DFT results

* L21 NbRu2Al, neutral ruthenium vacancy (V_Ru), 32-atom cell: DFT (PBEsol) DOS near E_F (about ±0.4 eV) 0.324 states/eV per atom
* tetragonal BaO2 in I4/mmm, Lu substituting for Ba, 1 in 8: PBE0@PBE (remark: doubtful) theoretical largest E_g near the Fermi energy 3.562 eV
* YSc2N3 in Cmcm, orthorhombic: BLYP theoretical band-gap energy 0.15 eV
* Zr2N2ClBr in R3m, rhombohedral, two-dimensional crystal, 1 layer: HSE06 hybrid DFT (remark: doubtful) EA 4.22 eV
* Ce2O3, thin (0001)-oriented layer, about 12 Å thick, with Se for the outermost O: DFT (PBEsol) (remark: doubtful) DOS near E_F (about ±0.2 eV) 2.025 states/eV per atom
* WMo in Cmmm, (010) surface, 4.5 Å film: DFT (PBE) E_surf 2.93 J/m^2
* SnSi2Ge3 in P3m1, (11-20) surface, 4.1 Å film, hydrogen-capped: DFT (PBE) E_vac − E_VBM 4.95 eV
* ordered Hf0.5Zr0.5O2(110) in I4_1/a, tetragonal, 5.4 Å film: DFT (PBEsol) E_surf 1.79 J/m^2
* ordered Ba0.75Sr0.25(110) in Fm-3m, cubic, 6.8 Å film: DFT (PBEsol) E_surf 0.36 J/m^2
* Li2Ga2TeSe3 in Fmm2, orthorhombic: DFT (PBEsol) bulk modulus 39 GPa
* Zr3Ga2(100) in P4/mbm, tetragonal, 3.6 Å film: PET-MAD-S 1.6 (machine-learned potential) E_surf 2.13 J/m^2
* NbWCN in P3m1, trigonal: DFT (PBEsol) DOS near E_F (about ±0.4 eV) 0.271 states/eV per atom
* MgCd2Zn3O6 in Cm: r2SCAN+D3(BJ)-ATM hole conductivity effective mass (directional harmonic mean) 0.679 m_0, MgZnO2–CdZnO2 mixing energy (R3m endmembers as reference) -3.157 meV per atom
* In3AlGa2Se3Te3, two-dimensional crystal: revPBE+D3 (remark: doubtful) E_vac − E_VBM 4.80 eV
* PdSeO3 in P2_1/m, monoclinic, two-dimensional crystal, 2 layers: optB88-vdW theoretical band-gap energy 0.95 eV; vs experiment: PdSeO3 (P21/m): optical gap = 2.71 eV (nanostructure, 2 layers, UV-vis absorption)
* Bi2S3 in R-3m, rhombohedral: rev-vdW-DF2 theoretical direct band gap 0.571 eV; vs experiment: Bi2S3 (Pnma): smallest direct gap = 1.7 eV (electrodeposited film)
* ScAlO3 in R32, rhombohedral, titanium on the scandium site (Ti_Sc), 1 in 8: DFT (PBEsol) net magnetic moment of the simulation cell (spin only) 0.999 Bohr magnetons, largest atomic spin magnetic moment 0.697 Bohr magnetons
* Zn4GeSiO8 in I-4, tetragonal, neutral native silicon interstitial (Si_i), 28-atom cell, from the pure elements: DFT (PBEsol) formation enthalpy 1.90 eV
* Sr3Zn6Sb5As in P31m, trigonal: DFT (PBEsol) formation energy per atom -0.49 eV/atom
* ZrTiS2Se2 in P-3m1, trigonal: DFT-LDA DOS near E_F (about ±0.4 eV) 0.208 states/eV per atom
* Nb2CN in P3m1, (11-20) surface, 9.9 Å film: DFT (PBE) E_surf 1.41 J/m^2
* Ag2Al3 in C2/m, (001) surface, 5.0 Å film: RPBE WF 4.00 eV
* AsPS3 in P2_1/c, monoclinic, neutral phosphorus vacancy (V_P), 40-atom cell: vdW-DF net magnetic moment of the simulation cell (spin only) 1 Bohr magnetons, largest atomic spin magnetic moment 0.462 Bohr magnetons
* HfGeO4(001) in I4_1/a, tetragonal, 10.6 Å film: DFT (PBE) E_surf 0.89 J/m^2